Calculated properties

r2SCAN predicts that ordered NaBr0.5I0.5 in P4/mmm (P2/m atomic arrangement with 67% mixed pairs) has a cell volume per atom of 30 Å³/atom.

PBEsol predicts that Ti3Si4C7 in R3m has a cell volume per atom of 11 Å³/atom.

r2SCAN+D3(BJ) predicts that Br1 Ca2 Co1 O3 in P4/nmm has a cell volume per atom of 14 Å³/atom.

r2SCAN gives Ag8 Li1 in P-3m1 a cell volume per atom of 17 Å³/atom.

PBEsol gives Hf2CS MAX phase ((0001) plane strained biaxially by -3%) a cell volume per atom of 14 Å³/atom.

EAM (force field) gives Mo1 Ta7 in R-3m a cell volume per atom of 18 Å³/atom.

mBEEF gives Ge1 Mg2 Se4 in Fd-3m ((001) plane strained biaxially by +1.5%) a cell volume per atom of 23 Å³/atom.

r2SCAN+D3(BJ) predicts that S4 Te2 Zr3 in P3m1 (at 6 GPa) has a cell volume per atom of 22 Å³/atom.

PBEsol+U gives Ge1 Pt3 Sc1 in P4mm a cell volume per atom of 18 Å³/atom.

In experiments on KLiSe (P4/nmm), the volume is 24.62 Å³/atom (diffraction). PBEsol gives KLiSe in P4/nmm a cell volume per atom of 24 Å³/atom.

HISS gives ordered YTa0.5Nb0.5Sn in P-4m2 a cell volume per atom of 24 Å³/atom.

HSEsol predicts that Cu4 Ir5 Ni1 in P3m1 has a cell volume per atom of 13 Å³/atom.